## NaBH4 (P4_2/nmc)
MS2 results
remark: in the model cell's axes, which needn't be the real crystal's
elastic constant C11: 43.0 GPa
elastic constant C12: 7.0 GPa
elastic constant C13: 12.8 GPa
elastic constant C33: 48.6 GPa
elastic constant C44: 8.7 GPa
elastic constant C66: 8.5 GPa

## tetragonal SrMoO4, with r2SCAN cell and atomic positions
CAM-B3LYP results
calculated least direct gap: 8.46 eV

## anti-La2O3-type Mg3Sb2
BLYP results
formation energy: -0.46 eV per atom
measured: formation enthalpy = -71.74 kcal/mol (α, 298 K)

## GdPt2 (Fd-3m)
rev-vdW-DF2 results
remark: in its own antiferromagnetic order
magnetic moment: 0.00 μB per atom
measured: net moment = 2.33 μB/atom (roughly, by magnetic measurements)

## tetragonal Pt2Si
rVV10 results
formation energy: -0.62 eV per atom
measured: formation enthalpy = -190 kJ/mol, or -0.64 eV/atom (298.15 K, calorimetry)

## D019 Mn3Ge
GGA-PBE results
remark: in its own antiferromagnetic order
magnetic moment: 0.00 μB per atom
measured: Mn3Ge (D0_22, I4/mmm): saturation moment per atom = 0.23 μB (298 K, composition Mn3.4Ge)

## monoclinic Nd2Ti2O7 (P2_1)
GGA-PBEsol results
volume: 12.2 Å³ per atom
measured: volume = 12.26 Å³/atom (293 K, diffraction)

## layered LiCoO2
AM05 results
bulk modulus: 153 GPa
measured: bulk modulus = 141 GPa (layered rhombohedral (O3), powder, 300 K, high-pressure synchrotron XRD)

## L12 Ni3Al
vdW-DF2 results
longitudinal speed of sound: 5.88 km/s
transverse speed of sound: 3.12 km/s
Debye temperature: 445 K
measured: Debye temperature = 462 K (from elastic constants, from measured elastic moduli)

## CoGa2O4 (Imma)
BLYP results
volume: 10.9 Å³ per atom

## chalcopyrite CdSnAs2
HSE06 hybrid DFT results
calculated least direct gap: 0.25 eV
measured: band gap = 0.26 eV

## stannite-type Cu2ZnSnSe4
B3LYP results
formation energy: -0.54 eV per atom
measured: Cu2ZnSnSe4 (I-4): formation enthalpy = -391.91 kJ/mol (298 K, calorimetry from elements)

## CaF2 (Fm-3m)
HSE06+D3 results
bulk modulus: 89 GPa
measured: bulk modulus = 82.7 GPa (cubic, single crystal)

## euclase (BeAlSiO4(OH))
optB86b-vdW results
isotropic shear modulus: 93.2 GPa
isotropic Young's modulus: 231 GPa
isotropic Poisson's ratio: 0.238
elastic constant C11: 276 GPa
elastic constant C12: 82.7 GPa
elastic constant C13: 98.4 GPa

## Na2Ti2As2O (I4/mmm)
LAK results
remark: in its own antiferromagnetic order
magnetic moment: 0.00 μB per atom

## α-Na2B4O7 (P-1)
vdW-DF-cx results
lattice constant a: 6.552 Å
lattice constant b: 8.616 Å
lattice constant c: 10.549 Å
cell angle α: 93.48 degrees
cell angle β: 94.78 degrees
cell angle γ: 90.73 degrees